Calculated properties

Q: What does PBEsol give for chalcopyrite-type CuPN2?
A: The calculated energy band gap is 1.8 eV.

Task: estimate the HLE17 result for InAl3N4 (P3m1) (+1% uniaxial strain along [0001]).
Answer: calculated energy band gap 1.7 eV

Task: estimate the HSE06 result for In5Ga2Sb5As2 (R3m) (under 3 GPa).
Answer: calculated energy band gap 0.0 eV

Q: What does LDA give for MgCN2 (R-3m) (ε_biax = +1% in the (0001) plane)?
A: The calculated energy band gap is 3.8 eV.

Task: estimate the rVV10 result for 2H-MoTe2 (P6_3/mmc).
Answer: calculated energy band gap 0.7 eV
As measured, it has a band gap of 0.83 eV (2H hexagonal).

Q: What does HISS give for CoGa2Se4 (I-42m) (ε_biax = -0.75% in the (001) plane)?
A: The calculated energy band gap is 2.8 eV.

Q: What does HISS give for ScInSe2 (R3m)?
A: The calculated energy band gap is 0.7 eV.

Q: What does HISS give for SrAgO2 (P4/mmm) (-0.8% uniaxial strain along [001])?
A: The calculated energy band gap is 0.0 eV.